DFT results

## InGaSe2 (space group P3m1), nanosheet, layer count 3
HSE06@PBE results
remark: doubtful
electron affinity: 4.24 eV

## C15 ZrMo2 (space group Fd-3m), molybdenum-site niobium (Nb_{Mo}), dopant: Nb, 25%
AM05 results
density of states within about 0.4 eV of the Fermi level: 0.790 states/eV per atom

## In2AlN3 (space group Cmc21)
MACE-MPA-0 (machine-learned potential) results
bulk modulus: 132 GPa

## pyrite iron(II) disulfide (space group Pa-3)
HSE06 results
calculated band gap: 1.73 eV

## rock salt barium sulfide (110) surface (space group Fm-3m), slab thickness = 11.4 Å
r2SCAN results
remark: doubtful: it includes the strain energy of another functional's geometry
surface energy: 0.75 J/m2

## Bi2InSbS2Te4, neutral bismuth on the sulfur site (Bi_{S}) (next to 3 Bi, 2 In and 1 Sb) in a sheet, 20 atoms/cell
r2SCAN results
remark: doubtful
net spin moment of the cell: 0.110 μB
largest spin moment on one atom: 0.017 μB

## HfZrO4 (HZO) (space group P21/m), (010) slab, slab thickness = 7.1 Å
PBE0@PBE results
calculated band gap: 6.30 eV

## Al2NP (space group P3m1), (11-20) surface, 5.2 Å film
PBEsol results
electron affinity: 4.00 eV

## Ta3NbCr8 (space group P3m1)
r2SCAN results
volume: 13.7 Å³/atom

## TiSSe (space group P-3m1), sulfur-site bromine (Br_{S}), 1 of 8 replaced
PET-MAD-S 1.6 (machine-learned potential) results
remark: doubtful: it includes the strain energy of another functional's geometry
substitution energy: -0.31 eV

## Ti2AlN (space group P63/mmc), nitrogen-site carbon (C_{N}), 1 of 8 replaced
PBEsol results
substitution energy: 2.06 eV

## Fe2CoNi (space group Pmma)
PBEsol results
net magnetic moment: 1.73 μB/atom

## In4Sn3Pb (space group I-42m)
rev-vdW-DF2 results
density of states within about 0.4 eV of the Fermi level: 0.528 states/eV per atom

## brucite H2MgO2 (space group P-3m1)
PBE+D3(BJ) results
static dielectric constant: 7.9
experiment: static permittivity 8.9 (brucite)

## InGaB6Sb8 (space group Amm2)
PBE+D3(BJ) results
density of states within about 0.4 eV of the Fermi level: 0.082 states/eV per atom

## Ag6InSn (space group Pmm2)
revPBE results
density of states within about 0.4 eV of the Fermi level: 0.299 states/eV per atom

## stishovite (SiO2) (space group P42/mnm), (001) surface, 8.0 Å film
PBEsol results
surface energy: 2.76 J/m2
experiment: SiO2 (amorphous): mean surface energy 0.26 J/m² (siloxane (Si-O-Si) surface)

## NiAl3 (space group R-3m), (11-20) surface, 4.3 Å film
SevenNet-l3i5 (machine-learned potential) results
surface energy: 1.30 J/m2

## PaSb2 (protactinium diantimonide) (space group P4/nmm), (100) slab, slab thickness = 4.3 Å
r2SCAN results
density of states within about 0.2 eV of the Fermi level: 1.000 states/eV per atom

## Ti2Te2P, phosphorus-site boron (B_{P}) in a sheet, dopant: B, 25%
r2SCAN results
height between the outermost atoms: 6.327 Å
mean distance from the doped site to its 6 nearest neighbours: 2.352 Å
change in area per atom: -2.645 %

## Pb3Cd2SeTe4 (11-20) surface (space group R-3m), slab thickness = 4.4 Å
PBE results
ionization energy: 4.82 eV

## WMo2S3Se3 (space group Cm), nanosheet, 1L
PBE+D3(BJ) results
mean distance to the nearest neighbour: 2.447 Å
height between the outermost atoms: 3.256 Å
lattice constant a: 3.217 Å
lattice constant b: 16.72 Å

## Bi2BrI2Cl3, nanosheet
PBE+D3(BJ) results
remark: doubtful
electron affinity: 4.24 eV

## Sc3AlN4 (010) surface (space group C2/m), slab thickness = 4.7 Å
HSEsol results
electron affinity: 2.75 eV

## SnCdSSe (space group R3m), nanosheet, layer count 2
HSE06@PBE results
calculated smallest direct gap: 1.419 eV

## Nb2WMoS8 (space group Pmm2)
r2SCAN+rVV10 results
density of states within about 0.4 eV of the Fermi level: 0.366 states/eV per atom

## In2GaSe2S (space group Cm)
PBE+D3(BJ) results
hole mass (harmonic mean over directions): 0.161 m_e

## W2MoS6 (space group Cm), nanosheet, layer count 2
GLLB-SC results
calculated band gap: 1.88 eV

## YSc4N5 (001) surface (space group I4/m), slab thickness = 9.1 Å
MACE-MPA-0 (machine-learned potential) results
surface energy: 1.24 J/m2

## Co2AlFe (space group P4/mmm)
PBEsol results
net magnetic moment: 1.22 μB/atom
experiment: Co2AlFe (L2_1 Heusler, partly disordered, Fm-3m): saturation moment per atom 1.323 μB (SQUID magnetometry)

## PtS2 (platinum disulfide) (space group P-3m1), nanosheet, 1L
PBE+D3(BJ) results
mean electron effective mass: 0.39 m_e

## Na2CuF4 (010) surface (space group P21/c), slab thickness = 4.6 Å
PBEsol results
ionization energy: 5.52 eV